DFT-LDA run on rhombohedral ScS (scandium monosulphide) in R-3m, #166, Cl on the S site, 1-in-16 doping, with +3% equibiaxial strain parallel to (111) finished: mean density of states in a window of roughly ±0.4 eV centred on EF = 0.576 states/eV per atom
rev-vdW-DF2 run on Mo2SeTe3 in P3m1, Bi substituting for Mo (next to 6 Te), under -2.25% of biaxial strain in the (0001) plane, 1 in 8 finished: unit-cell edge length a = 3.362 angstrom, c-axis length = 14.90 angstrom, mean dopant–neighbour distance over the 6 closest atoms = 3.108 angstrom, volume change per atom = 6.093 %
GGA-PBE run on tetragonal ordered Hf0.5Zr0.5N(110) surface in P4/mmm, #123, slab thickness = 4.6 Å finished: mean density of states in a window of roughly ±0.2 eV centred on EF = 0.626 states/eV per atom
optB86b-vdW run on monoclinic ordered Si0.5Ge0.5 in Cm, #8, neutral Ge monovacancy (next to 2 Ge and 2 Si), Ge-rich environment, 30 atoms per supercell (remark: doubtful: it includes the strain energy of another functional's geometry) finished: energy of formation = 2.87 eV
GGA-PBE run on 1T-platinum(IV) selenide, atomically thin sheet, 1-layer slab finished: electron affinity (EA) = 4.22 eV
GGA-PBEsol run on tetragonal CsBrF(110) surface in I4/mmm, #139, slab thickness = 6.1 Å finished: γ_surf = 0.08 J/m²
PET-MAD-S 1.6 (machine-learned potential) run on orthorhombic Ga2S2Se in Imm2, #44 finished: cell volume per atom = 22.9 Å3/atom
DFT-LDA run on nitrate of potash phase IV(010) surface, slab thickness = 10.6 Å finished: electron affinity (EA) = 4.01 eV
r2SCAN meta-GGA run on triclinic ordered HfTa1.5Nb1.5C4 in P1, #1, neutral Hf-on-Nb antisite defect (site 1 of 3), periodic cell with 32 atoms finished: mean outward NN displacement Δr around the defect = 0.021 angstrom, maximum atomic displacement in the host lattice = 0.025 angstrom
GGA-PBE run on MnP-type nickel monogermanide finished: mean density of states in a window of roughly ±0.4 eV centred on EF = 0.335 states/eV per atom
r2SCAN meta-GGA run on GaAl4P5 in Imm2 finished: unit-cell edge length a = 3.872 angstrom, lattice parameter b = 19.35 angstrom, c-axis length = 5.472 angstrom, ρ = 2.693 g/cm^3, mean NN distance = 2.369 angstrom, minimum distance between any two atoms = 2.368 angstrom
GGA-PBE run on orthorhombic ScMgB4 in Immm, #71 finished: mean density of states in a window of roughly ±0.4 eV centred on EF = 0.202 states/eV per atom, polycrystalline shear modulus in the Voigt-Reuss-Hill approximation = 157.6 GPa, E_Hill = 361.2 GPa, highest Γ-point phonon frequency of the simulation cell = 773.9 cm^-1, Drude ħω_p (rms average over x, y and z) = 3.491 eV, orientation-averaged ρλ product = 22.13 10⁻¹⁶ Ω m²
GGA-PBEsol run on TiGeSi in C2/c, (001) surface, 8.6 Å film finished: γ_surf = 1.93 J/m²
r²SCAN+rVV10 run on rhombohedral boron nitride, atomically thin sheet, 2L finished: cleavage energy Ecl = 0.40 J/m²
GGA-PBEsol run on tetragonal ordered Ge0.5Si0.5O2(100) surface in P-42_1m, #113, slab thickness = 6.5 Å finished: ionization energy = 8.31 eV
PBE+D3(BJ) run on monoclinic Sn3HfSe8 in P2/m, #10 finished: cell volume per atom = 25.3 Å3/atom
GGA-PBE run on β-molybdenum digermanide(101) surface in I4/mmm, #139, slab thickness = 15.5 Å finished: theoretical bandgap = 0.00 eV; vs lab value: bulk MoGe2 (phase not stated): band gap = 0 eV (metallic, no gap)
GGA-PBE run on orthorhombic PdRuGe2 in Pmn2_1, #31 finished: cell volume per atom = 15.6 Å3/atom
GGA-PBE run on TaGe2 (tantalum digermanide), slab model of the (0001) surface, film thickness ~11 Å finished: electron work function = 4.29 eV
PET-OMAD-S (machine-learned potential) run on monoclinic GaAl3Sc2N6 in Cm, #8 finished: cell volume per atom = 9.5 Å3/atom
GGA-PBEsol run on orthorhombic LiNa5C6(010) surface in Imm2, #44, slab thickness = 18.2 Å finished: γ_surf = 0.41 J/m²
GGA-PBE run on In2GaAlO6 in P-6m2, Sn substituting for In, 1 in 6 (remark: doubtful: it includes the strain energy of another functional's geometry) finished: substitution energy E_sub = 1.11 eV
DFT-LDA run on monoclinic ordered Mg0.5Zn0.5Cl2 in P2/m, #10, atomically thin sheet, 2L finished: theoretical minimum vertical band gap = 4.290 eV
GGA-PBEsol run on rhombohedral ordered Mg0.5Zn0.5SiO3 in R3, #146, Ag on the Zn site, substitution level 1/4 finished: unit-cell edge length a = 4.770 angstrom, c-axis length = 13.86 angstrom, mean dopant–neighbour distance over the 3 closest atoms = 2.119 angstrom, volume change per atom = 1.850 %
GGA-PBEsol run on scheelite-type NaO4I(001) surface, slab thickness = 5.9 Å finished: theoretical minimum vertical band gap = 2.339 eV
PW91 run on LaYLuScO6 in R3 (remark: doubtful: it includes the strain energy of another functional's geometry) finished: ΔE_mix vs. R3 Y2LuScO6 and R3 La2LuScO6 = -10.07 meV atom⁻¹
GGA-PBEsol run on trigonal ordered Hg0.5Zn0.5Se(11-20) surface in P3m1, #156, slab thickness = 4.1 Å finished: electron affinity (EA) = 3.82 eV
PBE+D3(BJ) run on beta-trisilicon tetranitride in P6_3/m, #176, neutral N monovacancy (site 1 of 2), Si-rich environment, 28 atoms per supercell (remark: doubtful: it includes the strain energy of another functional's geometry) finished: energy of formation = 3.42 eV
GGA-PBE run on cubic Pt (platinum) in Fm-3m, #225, (111) face, slab thickness = 16.0 Å finished: theoretical bandgap = 0.00 eV; vs lab value: bulk Pt (Fm-3m): band gap = 0 eV (a metal, no gap)
GGA-PBE run on cubic SnS2 (stannic sulfide) in Fd-3m, #227, (001) face, slab thickness = 5.2 Å finished: electron affinity (EA) = 4.64 eV; vs lab value: SnS2 (2H polytype, hexagonal layered, P-3m1): electron affinity = 4.16 eV (single crystal, (001) face, 300 K, IPES and XPS secondary electron cut-off)
PET-OMat-S (machine-learned potential) run on orthorhombic Co5Fe3 in Amm2, #38 finished: enthalpy of formation = 0.05 eV per atom
PET-OMAD-S+D3(BJ) (machine-learned potential) run on orthorhombic Hg2GeO4 in Fddd, #70 finished: cell volume per atom = 14.0 Å3/atom; vs lab value: volume = 14.35 Å³/atom (diffraction)